First-principles data

Crystal & Symmetry & Case & Theory & Remark & Result & lab value \\
\hline
rock-salt PbSe & - & (111)-plane biaxial strain: +0.5% & LAK & - & energy relative to the unstrained cell 0.321 meV/atom; mean in-plane stress, positive in tension 0.367 GPa & - \\
tetragonal Sr$_2$HfZrO$_6$ & #123 & P = 5 GPa & DFT-PBEsol & - & calculated smallest direct gap 3.721 eV & - \\
anatase TiO$_2$ & - & (100)-plane biaxial strain: -1% & SevenNet-l3i5 (machine-learned potential) & without LO-TO splitting & top optical phonon 580 cm-1 & unstrained TiO2 (anatase, I41/amd): highest zone-centre phonon = 639 cm⁻¹ (powder, Raman) \\
tetragonal GeWO$_5$ & #107 & P = 4.5 GPa & LAK & - & calculated band gap 2.5 eV & - \\
tetragonal BaTiO3 & P4mm & -2% biaxial strain in the (001) plane & DFT-PBEsol & - & volume 13 Å³/atom & unstrained BaTiO3 (P4mm): volume = 12.86 Å³/atom (diffraction) \\
Ge3Sn3N8 & P-6 & - & PET-OMAD-S+D3(BJ) (machine-learned potential) & - & elastic constant C44 51.03 GPa; Poisson's ratio (Hill average) 0.256; Vickers hardness (empirical estimate) 8.492 GPa; longitudinal speed of sound in a polycrystal 5.374 km/s; transverse speed of sound in a polycrystal 3.076 km/s; elastic Debye temperature 425.3 K & - \\
tetragonal TiWRuCu & #99 & at the lattice parameters of TiWAgCu & RPBE & - & density of states within about 0.2 eV of the Fermi level 0.771 states/eV per atom; mean Fermi velocity 2.961 10⁵ m/s & - \\
GaAlP2 & R3m & - & DFT-PBEsol & - & volume 20 Å³/atom & - \\